First-principles data

Compound & Space group & Case & measured & Functional & Volume [Å³/atom] \\
\hline
rhombohedral Sc$_{2}$Rh$_{7}$Zn$_{7}$ & R$\bar{3}$m & - & - & r2SCAN & 14 \\
GdCrNiB6 & Imm2 & - & - & r2SCAN & 9 \\
monoclinic CuVO$_{3}$ & C2/m & spin polarization neglected & - & r2SCAN & 11 \\
monoclinic Li$_{4}$GaSbO$_{6}$ & C2 & - & - & r2SCAN & 9 \\
rhombohedral KClO$_{3}$ & R3m & - & KClO3 (P21/m): volume 17.05 Å³/atom (diffraction) & PBE & 18 \\
orthorhombic CoVO$_{4}$ & Cmcm & - & - & r²SCAN+U+rVV10 & 10 \\
YPb & Pnma & - & - & r2SCAN & 29 \\
hexagonal VO & P$\bar{6}$2m & - & VO (Fm-3m): volume 8.74 Å³/atom (diffraction) & r2SCAN & 10 \\
tetragonal La$_{2}$Pd$_{2}$Cd & P4/mbm & - & - & PBE & 25 \\
orthorhombic ZnAl$_{2}$Te$_{4}$ & Pmm2 & - & - & r²SCAN+rVV10 & 31 \\
tetragonal KSrBi & P4/nmm & - & - & r2SCAN & 46 \\
monoclinic NaCrH$_{4}$ & P2$_{1}$ & - & - & r2SCAN & 10 \\